Computed values

antiferrodistortive strontium titanium trioxide
functional: PBE
theoretical band gap: 2.07 eV
experimental value: band gap = 3.26 eV (perovskite, single crystal, 3 K, optical absorption)

InAlO3 (space group Pm-3m), at 6 GPa
functional: LDA (VWN)
density of states within about 0.2 eV of the Fermi level: 0.259 states/eV per atom

Ni-Zn-Sn compound Ni5Zn4Sn (space group P4/mmm, tetragonal)
functional: PET-OMat-S (machine-learned potential)
formation energy: -0.19 eV per atom

chlorargyrite (silver monochloride)
functional: LDA
remark: without LO-TO splitting
highest zone-center phonon: 131 cm⁻¹
experimental value: highest zone-centre phonon = 119 cm⁻¹ (25 K, far-infrared reflection)

ordered Ge0.5Si0.5O2 (space group P21, monoclinic), biaxially strained by -1.5% in the (001) plane
functional: r2SCAN
theoretical smallest direct gap: 5.004 eV

GeTi3O8 (space group Pmmm, orthorhombic)
functional: SevenNet-0 (machine-learned potential)
volume: 10.5 Å³ per atom

barium calcium tin oxide BaCaSn2O6 (space group P4/mmm, tetragonal)
functional: r2SCAN
electron effective mass: 0.22 electron masses

GeBiGaTe4 (space group R3m), +2% biaxial strain in the (0001) plane
functional: LDA
remark: doubtful
density of states within about 0.2 eV of the Fermi level: 0.261 states/eV per atom

calcium chromium cobalt oxide Ca4Cr6CoO16 (space group I-4m2, tetragonal)
functional: PBE+U
volume: 15.2 Å³ per atom

MnTi3O4F6 (space group Fm-3m, cubic)
functional: r2SCAN
magnetic moment: 0.00 μB per atom

InGaN2 (space group P-4m2)
functional: PBE0
theoretical band gap: 1.95 eV
experimental value: In0.5Ga0.5N (alloy, wurtzite, P63mc): band gap = 1.75 eV (film, 295 K, optical absorption)

yttrium lutetium scandium oxide YLuSc2O6 (space group P-6m2, hexagonal), fixed LaYSc2O6 cell
functional: r2SCAN0
theoretical band gap: 5.79 eV

silver copper manganese antimonide AgCuMn2Sb2 (space group P-4m2, tetragonal), biaxially strained by -0.75% in the (001) plane
functional: PBEsol
strain normal to the (001) plane: 0.707 %

TiSSe (space group P3m1, trigonal), fixed MoSSe cell
functional: PBE+D3(BJ)
density of states within about 0.4 eV of the Fermi level: 0.511 states/eV per atom

PbZrO3 (space group Amm2), +1.6% biaxial strain in the (010) plane, other dimensions held
functional: r2SCAN
mean distance to the nearest neighbour: 2.109 Å
shortest distance from Zr to its first shell of neighbours: 2.024 Å
longest distance from Zr to its first shell of neighbours: 2.248 Å

nickel palladium antimonide Ni3Pd3Sb2 (space group I-4m2, tetragonal)
functional: PBEsol
remark: doubtful
density of states within about 0.2 eV of the Fermi level: 0.530 states/eV per atom

Ga3AlAsSb3 (space group R3m, rhombohedral), biaxially strained by -1.5% in the (0001) plane
functional: PET-MAD-S 1.6+D3(BJ) (machine-learned potential)
energy relative to the unstrained cell: 4.823 meV/atom
mean in-plane stress, positive in tension: -1.993 GPa

rubidium copper scandium nitride RbCuScN2 (space group P-4m2, tetragonal), +3% [100] uniaxial strain
functional: HSE06
magnetic moment: 0.20 μB per atom

Ge2ZrHfO6 (space group Amm2)
functional: r2SCAN
volume: 14.0 Å³ per atom

In2B3N3P2 (space group Cm), at 5 GPa
functional: WC
theoretical smallest direct gap: 0.996 eV

lead tin niobium oxide PbSnNb2O6 (space group P4/mmm, tetragonal), biaxially strained by +0.8% in the (100) plane
functional: PBE
density of states within about 0.2 eV of the Fermi level: 0.414 states/eV per atom

TaNb4CN4 (space group P3m1, trigonal)
functional: PET-OMAD-S (machine-learned potential)
volume: 10.8 Å³ per atom

Al4HfZrC5 (space group R3m), +3% biaxial strain in the (0001) plane
functional: SevenNet-0 (machine-learned potential)
energy relative to the unstrained cell: 27.02 meV/atom
mean in-plane stress, positive in tension: 11.25 GPa

β-molybdenum monoboride (space group Cmcm, orthorhombic)
functional: r2SCAN
volume: 10.3 Å³ per atom
experimental value: MoB (I41/amd): volume = 10.23 Å³/atom (diffraction)